First-principles data

When PdSe₂Br₆ (P1̄, triclinic) (at 2 GPa) is calculated with r2SCAN+rVV10, the computed direct gap E_g,dir is 1.297 eV. We ran HSE06+D3(BJ) on GeBiTe₃ (R3̄, rhombohedral) and found that its computed direct gap E_g,dir is 0.645 eV. We ran BEEF-vdW on Ba₄O₃ (P4̄3m, cubic) and found that its computed direct gap E_g,dir is 0.424 eV. We ran r²SCAN on SnSi₂Ge₃ (Cm, monoclinic) (-1% biaxial strain in the (001) plane) and found that its computed direct gap E_g,dir is 0.848 eV. We ran MGGAC on ordered Mg₀.₂Zn₀.₈Se₀.₄Te₀.₆ (I4̄m2, tetragonal) (+1.2% uniaxial strain along [001]) and found that its computed direct gap E_g,dir is 2.450 eV. When ordered In₀.₈Ga₀.₂As (I4̄, tetragonal) (on the lattice of In4GaP5) is calculated with HSE06, the computed direct gap E_g,dir is 1.206 eV. Experiment gives In0.8Ga0.2As (alloy, zinc blende, F-43m) a band gap of 0.55 eV (film, 77 K, photoluminescence). We ran DD-r2SCANH on PbWO₅ (Cm, monoclinic) and found that its computed direct gap E_g,dir is 2.739 eV. We ran HSE06 on Y3Sc2GaN6 (Cmmm) and found that its computed direct gap E_g,dir is 1.498 eV.